Computed values

HfTi₄MoSi₄ (space group P4/m) (-2.4% [110] uniaxial strain) was studied in r²SCAN, where its lattice constant c equals 3.451 angstrom, its volumetric mass density equals 6.308 g/cm^3, its mean NN distance equals 2.490 angstrom, its shortest center-to-vertex distance in the Ti coordination polyhedron equals 2.542 angstrom, its first-shell Ti bond distance (max.) equals 2.704 angstrom and its average transverse strain equals 0.799 %. Within r²SCAN, ordered Sn₀.₄₃₇₅Ge₀.₄₃₇₅Si₀.₁₂₅ (space group P3m1) (ε_biax = -3% in the (10-10) plane) is found to have a lattice constant c of 27.18 angstrom, a volumetric mass density of 5.487 g/cm^3, a mean NN distance of 2.509 angstrom, a shortest center-to-vertex distance in the Si coordination polyhedron of 2.352 angstrom, a first-shell Si bond distance (max.) of 2.598 angstrom and an out-of-plane strain normal to (10-10) of 1.714 %. K₃AsP₂ (space group C2/c) (+0.8% [100] uniaxial strain) was studied in GGA-PBEsol (remark: doubtful), where its lattice constant c equals 8.761 angstrom and its first-shell K bond distance (max.) equals 3.645 angstrom. Tl₂O (space group R-3m) (+1.5% [11-20] uniaxial strain) was studied in r²SCAN+D3(BJ), where its lattice constant c equals 38.18 angstrom, its volumetric mass density equals 10.23 g/cm^3, its mean NN distance equals 2.520 angstrom, its shortest center-to-vertex distance in the Tl coordination polyhedron equals 2.520 angstrom, its first-shell Tl bond distance (max.) equals 2.548 angstrom and its average transverse strain equals -0.526 %. In experiments on unstrained Tl2O (R-3m), the density is 10.45 g/cm³. In experiments on unstrained Tl2O (trigonal, R-3m), a = 3.516, c = 37.67 Å. ordered Hf₀.₂₅Ti₀.₂₅Zr₀.₅TaGe (space group P4mm) (+1% [100] uniaxial strain) was studied in r²SCAN, where its lattice constant c equals 14.67 angstrom, its volumetric mass density equals 10.82 g/cm^3, its mean NN distance equals 2.744 angstrom, its shortest center-to-vertex distance in the Hf coordination polyhedron equals 2.793 angstrom, its first-shell Hf bond distance (max.) equals 2.799 angstrom and its average transverse strain equals -0.422 %. Sn₂GePb (space group P-6m2) (ε_biax = -1.6% in the (10-10) plane) was studied in r²SCAN, where its lattice constant c equals 14.82 angstrom, its volumetric mass density equals 6.537 g/cm^3, its mean NN distance equals 2.701 angstrom, its shortest center-to-vertex distance in the Pb coordination polyhedron equals 2.834 angstrom, its first-shell Pb bond distance (max.) equals 2.942 angstrom and its out-of-plane strain normal to (10-10) equals 1.214 %. Mo₁₀B₄AsP (space group I422) (-1% [100] uniaxial strain) was studied in r²SCAN, where its lattice constant c equals 11.20 angstrom, its volumetric mass density equals 9.170 g/cm^3, its mean NN distance equals 2.270 angstrom, its shortest center-to-vertex distance in the As coordination polyhedron equals 2.583 angstrom, its first-shell As bond distance (max.) equals 2.800 angstrom and its average transverse strain equals 0.339 %. Nb₅Si₃ (space group I4/mcm) (-1.5% [100] uniaxial strain) was studied in r²SCAN, where its lattice constant c equals 11.94 angstrom, its volumetric mass density equals 7.130 g/cm^3, its mean NN distance equals 2.554 angstrom, its shortest center-to-vertex distance in the Si coordination polyhedron equals 2.383 angstrom, its first-shell Si bond distance (max.) equals 2.984 angstrom and its average transverse strain equals 0.352 %. Experiment gives unstrained Nb5Si3 (α, Cr5B3 type, I4/mcm) a density of 7.104 g/cm³ (from lattice parameters). Experiment gives unstrained Nb5Si3 (β, tetragonal, I4/mcm) a = 10.01, c = 5.07 Å. MgPb₄S₅ (space group R-3m) (-1% [11-20] uniaxial strain) was studied in HSE, where its lattice constant c equals 51.07 angstrom, its volumetric mass density equals 6.850 g/cm^3, its mean NN distance equals 2.875 angstrom, its shortest center-to-vertex distance in the Mg coordination polyhedron equals 2.706 angstrom, its first-shell Mg bond distance (max.) equals 2.749 angstrom and its average transverse strain equals 0.323 %. dolomite CaMgC₂O₆ (space group R-3) (+0.8% [11-20] uniaxial strain) was studied in r²SCAN, where its lattice constant c equals 15.89 angstrom, its volumetric mass density equals 2.869 g/cm^3, its mean NN distance equals 1.474 angstrom, its shortest center-to-vertex distance in the Ca coordination polyhedron equals 2.382 angstrom, its first-shell Ca bond distance (max.) equals 2.384 angstrom and its average transverse strain equals -0.271 %. In the lab, unstrained CaMgC2O6 (dolomite, R-3) shows a = 4.808, c = 16.01 Å (hexagonal axes) and a density of 2.87 g/cm³. Within r²SCAN, Co2PdSi2 (space group P4/mbm) (-1.2% biaxial strain in the (100) plane) is found to have a lattice constant c of 2.594 angstrom, a volumetric mass density of 8.185 g/cm^3, a mean NN distance of 2.356 angstrom, a shortest center-to-vertex distance in the Si coordination polyhedron of 2.320 angstrom, a first-shell Si bond distance (max.) of 2.833 angstrom and an out-of-plane strain normal to (100) of 1.050 %. Sb4S3 (space group R-3m) was studied in r²SCAN+rVV10 (remark: doubtful: two programs disagree under rev-vdW-DF2), where its lattice constant c equals 39.66 angstrom. Within r²SCAN, Ta4Pt5Pd (space group P4/mmm) (+1.5% uniaxial strain along [100]) is found to have a lattice constant c of 20.11 angstrom, a volumetric mass density of 18.66 g/cm^3, a mean NN distance of 2.789 angstrom, a shortest center-to-vertex distance in the Pd coordination polyhedron of 2.802 angstrom, a first-shell Pd bond distance (max.) of 2.852 angstrom and an average transverse strain of -0.415 %. Li₂HPS₄ (space group P1) (-2% [100] uniaxial strain) was studied in HSE, where its lattice constant c equals 6.408 angstrom, its volumetric mass density equals 1.897 g/cm^3, its mean NN distance equals 1.945 angstrom and its average transverse strain equals 0.826 %. Within r²SCAN+D3(BJ), ordered TaWS₃.₅Te₀.₅ (space group P3m1) (remark: doubtful) is found to have a lattice constant c of 25.25 angstrom. MgTaAu₆ (space group P4/mmm) (ε_biax = -2.4% in the (100) plane) was studied in r²SCAN, where its lattice constant c equals 8.184 angstrom, its volumetric mass density equals 16.49 g/cm^3, its mean NN distance equals 2.846 angstrom, its shortest center-to-vertex distance in the Au coordination polyhedron equals 2.832 angstrom, its first-shell Au bond distance (max.) equals 2.985 angstrom and its out-of-plane strain normal to (100) equals 4.395 %. Within GGA-PBEsol, Fe₅Co₂Pt₂Ni (space group P4mm) (ε_biax = +2.4% in the (100) plane) is found to have a lattice constant c of 16.99 angstrom, a volumetric mass density of 11.43 g/cm^3, a mean NN distance of 2.511 angstrom, a shortest center-to-vertex distance in the Ni coordination polyhedron of 2.494 angstrom, a first-shell Ni bond distance (max.) of 2.747 angstrom and an out-of-plane strain normal to (100) of -1.863 %. Mo₄AlGeC₂ (space group P-6m2) (ε_biax = +2.4% in the (10-10) plane) was studied in r²SCAN, where its lattice constant c equals 13.31 angstrom, its volumetric mass density equals 7.720 g/cm^3, its mean NN distance equals 2.270 angstrom, its shortest center-to-vertex distance in the Mo coordination polyhedron equals 2.096 angstrom, its first-shell Mo bond distance (max.) equals 2.152 angstrom and its out-of-plane strain normal to (10-10) equals -1.975 %. Ta₄Co₇Ag (space group R-3m) (-2% [1-100] uniaxial strain) was studied in r²SCAN, where its lattice constant c equals 24.85 angstrom, its volumetric mass density equals 12.87 g/cm^3, its mean NN distance equals 2.490 angstrom, its shortest center-to-vertex distance in the Co coordination polyhedron equals 2.334 angstrom, its first-shell Co bond distance (max.) equals 2.552 angstrom and its average transverse strain equals 0.728 %. Within r²SCAN+D3(BJ), C₅H₁₂N₂S (space group P2₁/c) (pressure: 0.5 GPa) (remark: doubtful: two programs disagree under rVV10) is found to have a lattice constant c of 7.940 angstrom and a relative change in volume ΔV/V_0 of -4.355 %. Within r²SCAN, stannite Cu₂CdSnSe₄ (space group I-42m) (-1% [100] uniaxial strain) is found to have a lattice constant c of 11.52 angstrom, a volumetric mass density of 5.702 g/cm^3, a mean NN distance of 2.471 angstrom, a shortest center-to-vertex distance in the Cu coordination polyhedron of 2.420 angstrom, a first-shell Cu bond distance (max.) of 2.421 angstrom and an average transverse strain of 0.410 %. When unstrained Cu2CdSnSe4 (tetragonal, I-42m) is measured, c = 11.39 Å and the density is 5.78 g/cm³ (calculated from X-ray cell). Cr₈Co (space group I4/mmm) (-2.4% [100] uniaxial strain) was studied in GGA-PBEsol, where its lattice constant c equals 2.836 angstrom, its volumetric mass density equals 7.971 g/cm^3, its mean NN distance equals 2.410 angstrom, its shortest center-to-vertex distance in the Cr coordination polyhedron equals 2.395 angstrom, its first-shell Cr bond distance (max.) equals 2.445 angstrom and its average transverse strain equals 0.704 %. BaCo₂Si (space group P6₃/mmc) (ε_biax = -1.2% in the (0001) plane) was studied in GGA-PBEsol (remark: doubtful), where its lattice constant c equals 11.08 angstrom. chalcopyrite ZnGeAs₂ (ε_biax = +3% in the (100) plane) was studied in HSE, where its lattice constant c equals 11.54 angstrom, its volumetric mass density equals 5.096 g/cm^3, its mean NN distance equals 2.472 angstrom, its shortest center-to-vertex distance in the As coordination polyhedron equals 2.461 angstrom, its first-shell As bond distance (max.) equals 2.497 angstrom and its out-of-plane strain normal to (100) equals -2.688 %. Measurements on unstrained ZnGeAs2 (chalcopyrite, I-42d) find a = 5.67, c = 11.14 Å and a density of 5.32 g/cm³. Within GGA-PBEsol, ordered Cs₀.₅Rb₀.₅Br₀.₅I₀.₅ (space group P4/mmm) (-1% [100] uniaxial strain) is found to have a lattice constant c of 7.203 angstrom, a volumetric mass density of 3.646 g/cm^3, a mean NN distance of 3.602 angstrom, a shortest center-to-vertex distance in the Cs coordination polyhedron of 3.602 angstrom, a first-shell Cs bond distance (max.) of 3.667 angstrom and an average transverse strain of 0.369 %. Within r²SCAN, Ag5Cu3 (space group I4mm) (-2% uniaxial strain along [100]) is found to have a lattice constant c of 15.40 angstrom, a volumetric mass density of 10.05 g/cm^3, a mean NN distance of 2.655 angstrom, a shortest center-to-vertex distance in the Ag coordination polyhedron of 2.593 angstrom, a first-shell Ag bond distance (max.) of 2.956 angstrom and an average transverse strain of 0.840 %. ordered MgSn₀.₅Si₀.₅As₂ (space group I-4) (ε_biax = +2% in the (100) plane) was studied in HSE, where its lattice constant c equals 11.56 angstrom, its volumetric mass density equals 3.977 g/cm^3, its mean NN distance equals 2.467 angstrom, its shortest center-to-vertex distance in the Mg coordination polyhedron equals 2.616 angstrom, its first-shell Mg bond distance (max.) equals 2.654 angstrom and its out-of-plane strain normal to (100) equals -2.130 %. Within r²SCAN+D3(BJ), C14H8S2 (space group P21/c) (remark: doubtful: two programs disagree under rVV10) is found to have a lattice constant c of 7.861 angstrom. When it is measured, a = 11.809, b = 5.854, c = 7.96 Å (single crystal, 123 K, single-crystal X-ray diffraction, on the paper's own axes). Ti₄MoCu₃ (space group P4/mmm) (-0.8% [100] uniaxial strain) was studied in r²SCAN, where its lattice constant c equals 12.11 angstrom, its volumetric mass density equals 6.712 g/cm^3, its mean NN distance equals 2.672 angstrom, its shortest center-to-vertex distance in the Cu coordination polyhedron equals 2.662 angstrom, its first-shell Cu bond distance (max.) equals 3.142 angstrom and its average transverse strain equals 0.295 %. Within r²SCAN, Ba2Cu2PAs (space group P-6m2) (+1.5% biaxial strain in the (10-10) plane) is found to have a lattice constant c of 9.355 angstrom, a volumetric mass density of 5.675 g/cm^3, a mean NN distance of 2.747 angstrom, a shortest center-to-vertex distance in the P coordination polyhedron of 2.429 angstrom, a first-shell P bond distance (max.) of 2.494 angstrom and an out-of-plane strain normal to (10-10) of -0.859 %. C₄H₁₂CuN₂O₄ (space group P2₁/c) was studied in HSE06+D3 (remark: doubtful: two programs disagree under rVV10), where its lattice constant c equals 7.253 angstrom. In experiments on it, a = 5.452, b = 10.22, c = 7.518 Å (single crystal, 295 K, single-crystal X-ray diffraction, on the paper's own axes). Within HSE06+D3, C₁₈H₁₀Br₂N₂ (space group P2₁/c) (remark: doubtful: two programs disagree under rVV10) is found to have a lattice constant c of 8.076 angstrom.